Compound, Symmetry, System, Theory, Remark, Computed widest gap near the Fermi level [eV], Computed gap between filled and empty levels [eV], experiment
Rb2NiF4, #139, "neutral Ni-site vacancy, 28-atom cell", DD-RSH-CAM, doubtful, 5.823, 5.823, -
InSiTe3, P-31m, -, HISS, -, 1.257, 1.257, -
KGeCl3, #11, -, DFT-HSE06, -, 4.553, 4.553, -
tetragonal WO3, #130, -, DFT-HSE06, -, 2.353, 2.353, "WO3 (monoclinic I (γ), P21/c): band gap = 2.71 eV (quasi-cubic-like crystals, nearly equal {002}, {200}, {020} facets)"
wolframite-type ScNbO4, #13, "Au atom occupying a Nb lattice site, 1 in 4", DD-r2SCANH+SOC, -, 3.853, 3.853, "undoped ScNbO4 (monoclinic wolframite-type, P2/c): band gap = 4.8 eV (powder, UV-vis diffuse reflectance)"
layered LiNbO2, -, "Au atom occupying a Li lattice site, 1 in 8", DFT-HSE06, -, 1.676, 1.676, -
2H epsilon-GaSe, -, "Bi atom occupying a Ga lattice site (site 1 of 2), 6.25% Bi", HSE06+D3(BJ), -, 1.263, 1.263, "undoped GaSe (layered bulk, P-6m2): band gap = 2.1 eV (photoluminescence)"
LiGaO2, #122, -, DFT-PBEsol, -, 3.241, 3.241, LiGaO2 (Pna21): band gap = 5.2 eV
Ag2CdSnTe4, #121, -, HISS, -, 0.940, 0.940, -
Ga2AlAsSb2, #6, -, DFT-HSE06, -, 0.714, 0.714, -
scheelite-type SrMoO4, -, "Y atom occupying a Mo lattice site, 12.5% Y", AK13, -, 2.592, 0.565, -
CdHgZnSe3, #1, "Al atom occupying a Hg lattice site (site 2 of 2), 1 in 4", DFT-HSE06, -, 1.081, 0.000, -